DFT results

According to revPBE, hcp Sc has a magnetization M of 0.43 Bohr magnetons per atom.
At the rev-vdW-DF2 level, CrCl$_{2}$ (chromium chloride) (Pnnm, no. 58) (remark: in its own antiferromagnetic order) shows a magnetization M of 0.00 Bohr magnetons per atom.
At the vdW-DF2 level, vacancy-ordered double perovskite Cs$_{2}$TeBr$_{6}$ shows a V/N of 39.6 A^3/atom. In the lab, it shows a volume of 35.71 Å³/atom (diffraction).
According to r²SCAN+D3, Os (P6$_{3}$/mmc, no. 194) has a V/N of 13.9 A^3/atom. As measured, it has a volume of 13.99 Å³/atom (diffraction).
At the DFT (r2SCAN) level, NbS2Cl2 (C2/m) shows an atomisation energy per atom of 4.23 eV/atom.
At the revPBE level, alpha-MoO3 (Pnma) (remark: it relaxed far from the starting structure) shows a highest zone-center phonon frequency with LO-TO splitting of 1017 cm⁻¹.
At the revPBE level, ferrosilite (FeSiO$_{3}$) (Pbca, no. 61) (remark: in its own antiferromagnetic order) shows a magnetization M of 0.00 Bohr magnetons per atom.
At the DFT (PBE) level, MnPd (Pm-3m) shows a formation enthalpy of -0.29 eV/atom.
At the r²SCAN+D3 level, CsHoZnTe$_{3}$ (cesium holmium zinc telluride) (Cmcm, no. 63) shows a V/N of 35.4 A^3/atom. In experiments on it, the volume is 35.31 Å³/atom (153 K, diffraction).
At the PBE+D3 level, hexagonal Laves phase YOs$_{2}$ shows an a of 5.279 Å and a c-axis length of 8.795 Å. Experiment gives it a = 5.307, c = 8.786 Å (MgZn2 type (C14)).
At the DFT (PBE) level, NaAlGe (sodium aluminum germanide) (P4/nmm, no. 129) shows a formation enthalpy of -0.20 eV/atom.
According to OFR2, epsilon-Cu$_{3}$Sn (Cmcm, no. 63) has a V/N of 13.8 A^3/atom. In experiments on it, the volume is 14.29 Å³/atom (293 K, diffraction).